DFT results

With DFT-r2SCAN, we obtain for tetragonal GaLa2MgN [P4/mmm] a cell volume per atom of 22.8 Å³ per atom. With DFT-r2SCAN, we obtain for Fe7Al2 [P-3m1] (+2.4% biaxial strain in the (0001) plane) a cell volume per atom of 12.5 Å³ per atom. Calculations on BaZrV2O8 [P-3m1] with PBEsol+U yield a cell volume per atom of 16.5 Å³ per atom. Calculations on Hf2CrAuC [P4/mmm] (at 4 GPa) with DFT-HSE06 yield a cell volume per atom of 15.2 Å³ per atom. With DFT-r2SCAN, we obtain for GaAlAsSb [Pmc21] a cell volume per atom of 25.9 Å³ per atom. With MACE-MPA-0 (machine-learned potential), we obtain for orthorhombic Cu5NiSn2 [Amm2] a cell volume per atom of 14.2 Å³ per atom. Calculations on 2H-Se2W [P6_3/mmc] with rev-vdW-DF2 yield a cell volume per atom of 20.6 Å³ per atom. Measurements on Se2W (P63/mmc) find a volume of 20.26 Å³/atom (diffraction). With DFT-PBEsol, we obtain for Cu2SiS2Te [Imm2] (at 16 GPa) a cell volume per atom of 17.0 Å³ per atom. Calculations on tetragonal Nb3Ta2Zr [P4/mmm] with HSE03 yield a cell volume per atom of 18.8 Å³ per atom. Calculations on tetragonal Fe2Hf3Ni [P4/mmm] (+1% uniaxial strain along [100]) with DFT-HSE06 yield a cell volume per atom of 15.6 Å³ per atom. With PET-MAD-S 1.6 (machine-learned potential), we obtain for tetragonal As2B3Sb [P-4m2] a cell volume per atom of 15.1 Å³ per atom. With DFT (LDA), we obtain for Ti2MoAl5 [I4/mmm] a cell volume per atom of 14.9 Å³ per atom. Calculations on monoclinic CaNbO6V [Cm] with PET-OMat-S+D3(BJ) (machine-learned potential) yield a cell volume per atom of 13.2 Å³ per atom. With DFT-PBEsol, we obtain for tetragonal Au3PdSc2 [P4mm] a cell volume per atom of 17.5 Å³ per atom. Calculations on monoclinic ordered GaP0.5Sb0.5 [Cm] with PET-MAD-S 1.6 (machine-learned potential) yield a cell volume per atom of 24.3 Å³ per atom. With DFT-HSE06, we obtain for hexagonal NSn2Zn [P6_3/mmc] a cell volume per atom of 18.1 Å³ per atom. Calculations on beta-Be3N2 (-1.2% biaxial strain in the (0001) plane) with PET-OMAD-S (machine-learned potential) yield a cell volume per atom of 6.6 Å³ per atom. As measured, unstrained Be3N2 (Ia-3) has a volume of 6.75 Å³/atom (diffraction). With PET-OMat-S (machine-learned potential), we obtain for tetragonal AlMg2Zr2 [I4/mmm] a cell volume per atom of 21.2 Å³ per atom. With HSE06+D3(BJ), we obtain for trigonal ordered W0.75Mo0.25S0.5Se1.5 [P3m1] (+1.5% biaxial strain in the (0001) plane) a cell volume per atom of 18.8 Å³ per atom. Calculations on trigonal Ag2FrRbTe2 [P-3m1] (at 1.5 GPa) with DFT-PBEsol yield a cell volume per atom of 33.3 Å³ per atom. Calculations on orthorhombic ordered Mg0.5Cd0.25Zn0.25Te0.5Se0.5 [Pmm2] with DFT (LDA) yield a cell volume per atom of 28.3 Å³ per atom. With rSCAN, we obtain for cubic KPSr [F-43m] a cell volume per atom of 33.8 Å³ per atom. Calculations on tetragonal AuNi2W [P4/mmm] with DFT-r2SCAN yield a cell volume per atom of 13.5 Å³ per atom. Calculations on monoclinic Ba2GeTe4 [P2_1/m] with DFT-HSE06 yield a cell volume per atom of 38.8 Å³ per atom.